DFT results

According to r2SCAN+rVV10, In₇Te₈Cl₅ in P321 has a V/N of 39.0 A^3/atom.
According to r2SCAN, NaPt₂Cu₃ intermetallic in Cmmm has a V/N of 15.7 A^3/atom.
At the r2SCAN+rVV10 level, SrSn2Bi in R-3m shows a V/N of 30.3 A^3/atom.
According to r2SCAN, MnCo₄Al₅ intermetallic in P4/m has a V/N of 11.9 A^3/atom.
At the r2SCAN+rVV10 level, GaCd₂AgSe₂S₂ in Cm shows a V/N of 24.6 A^3/atom.
According to r2SCAN+U+rVV10, NiN₂O₆ in P1̄ has a V/N of 11.8 A^3/atom. As measured, NiN2O6 (Pa-3) has a volume of 10.85 Å³/atom (diffraction).
At the r2SCAN level, In₄Sn₃O₁₂ (indium tin oxide) in P1̄ shows a V/N of 12.2 A^3/atom.
At the r2SCAN level, Heusler ZnNi₂Ge (nonmagnetic calculation) shows a V/N of 11.8 A^3/atom.
At the r2SCAN level, SbAs3O9 in Cc shows a V/N of 14.9 A^3/atom.
According to r2SCAN+rVV10, SnHgAg₂Te₃S in Cm has a V/N of 30.7 A^3/atom.
At the HSE06 level, TaMgLaSrO₆ in P2₁ shows a V/N of 12.7 A^3/atom.
According to r2SCAN, W4Al in R-3m has a V/N of 15.7 A^3/atom.
According to r2SCAN+U+rVV10, Fe₉Si₁₂B₃O₄₀NH₈ in P1 has a V/N of 13.9 A^3/atom.
According to HSE06, LaLi₂GeN₃ in C2/m has a V/N of 14.8 A^3/atom.
At the HSE06+D3 level, AlGeSe in R3̄m shows a V/N of 23.3 A^3/atom.
At the r2SCAN level, MgNiSi (magnesium nickel silicide) in P4/nmm shows a V/N of 14.9 A^3/atom.
According to r2SCAN, Cu5Si in P21 has a V/N of 11.7 A^3/atom.
According to r2SCAN+rVV10, Y₄O₄NI in P3̄m1 has a V/N of 16.7 A^3/atom.
According to PBEsol, Ta₉Ti₁₁Ge₆C₁₆Sb₂ in R3̄m has a V/N of 12.6 A^3/atom.
According to r2SCAN, TiSnF₆ (titanium tin fluoride) in R3̄ has a V/N of 15.8 A^3/atom.
At the r2SCAN level, Ti₉N₁₀ (titanium nitride) in R3̄m shows a V/N of 9.5 A^3/atom.
According to r2SCAN+rVV10, Rh₂PtBi₂Sb (rhodium platinum bismuth antimonide) in P6₃/mmc has a V/N of 20.8 A^3/atom.
According to r2SCAN+rVV10, AsS₃ in P4₁32 has a V/N of 38.0 A^3/atom.
At the HSE06 level, MgBe₃S₄ (magnesium beryllium sulfide) in I4̄2m shows a V/N of 16.2 A^3/atom.